First-principles data

crystal & symmetry & method & volume [Å³/atom] & measured \\
\hline
copper (Cu) & - & DFT-r2SCAN & 11 & volume = 11.60 Å³/atom (diffraction) \\
Si2SnGe & P-4m2 & DFT-PBE & 25 & - \\
Y$_{3}$LuO$_{6}$ & Cm & MACE-MPA-0 (machine-learned potential) & 14 & - \\
AlGa$_{2}$B$_{3}$N$_{3}$P$_{3}$ & P$\bar{6}$2m & DFT (LDA) & 14 & - \\
alpha-cristobalite SiO2 & P41212 & DFT-PBEsol & 15 & volume = 14.36 Å³/atom (301 K, diffraction) \\
Na$_{4}$Zn$_{4}$AsPSb$_{2}$ & I4mm & SevenNet-l3i5 (machine-learned potential) & 22 & - \\
Ti$_{3}$VO$_{8}$ & Cm & PET-OMat-S (machine-learned potential) & 12 & - \\
Sn$_{2}$GeSiO$_{8}$ & Pm & DFT-PBEsol & 10 & - \\
ordered InSe$_{0.5}$S$_{0.5}$ & Cm & PET-OMAD-S+D3(BJ) (machine-learned potential) & 26 & - \\
boron nitride (BN) & P$\bar{6}$m2 & rev-vdW-DF2 & 9 & BN (F-43m): volume = 5.91 Å³/atom (diffraction) \\
coloradoite (mercury telluride) & - & PET-OMat-S (machine-learned potential) & 37 & volume = 34.01 Å³/atom (diffraction) \\
ordered GaAs$_{0.75}$Sb$_{0.25}$ & Cm & SevenNet-l3i5 (machine-learned potential) & 25 & - \\
ScGe$_{2}$SbSe$_{5}$ & P3m1 & rev-vdW-DF2 & 24 & - \\
Co$_{2}$Cu & I4/mmm & MEAM (force field) & 11 & - \\
ZrBr$_{3}$Cl & P1 & PBE+D3(BJ) & 31 & - \\
Hf$_{2}$CoCuGe$_{2}$ & R3m & PET-OMat-S (machine-learned potential) & 17 & - \\
TiNbRu2 & Fm-3m & SevenNet-0 (machine-learned potential) & 15 & - \\
Hf$_{2}$GeSiO$_{8}$ & I$\bar{4}$ & DFT-PBEsol & 10 & - \\
ordered In$_{0.75}$Ga$_{0.25}$Se & Pm & PBE+D3(BJ) & 28 & - \\
Ba2S3 & I41md & DFT-PBE & 30 & - \\
SbAs$_{3}$ & R3m & AM05 & 24 & - \\
YSc$_{5}$N$_{6}$ & C2/m & DFT (LDA) & 11 & - \\
rocksalt tin monoselenide & - & r2SCAN+SOC & 27 & volume = 27.27 Å³/atom (diffraction) \\
ordered GaP$_{0.75}$As$_{0.25}$ & Cm & DFT (LDA) & 21 & - \\
CeNi$_{2}$GaAs & Fmm2 & SevenNet-0 (machine-learned potential) & 17 & - \\
palladium(II) selenide (PdSe) & P6$_{3}$/mmc & DFT-PBEsol & 18 & PdSe (P42/mbc): volume = 19.50 Å³/atom (153 K, diffraction) \\
PdNi & R-3m & DFT (LDA) & 12 & - \\
ReWS3Se & P3m1 & PBE+D3(BJ) & 18 & - \\
Ni$_{3}$Cd$_{2}$Sn$_{2}$ & C2/m & MACE-MPA-0 (machine-learned potential) & 18 & - \\
Li$_{2}$BaMgAs$_{2}$O$_{8}$ & P$\bar{3}$ & PBEsol+D3 & 12 & - \\
pyrite-type ruthenium ditelluride & - & PET-OMAD-S (machine-learned potential) & 22 & volume = 21.75 Å³/atom (diffraction) \\
HgZnSeTe & P3m1 & PET-OMAD-S (machine-learned potential) & 28 & - \\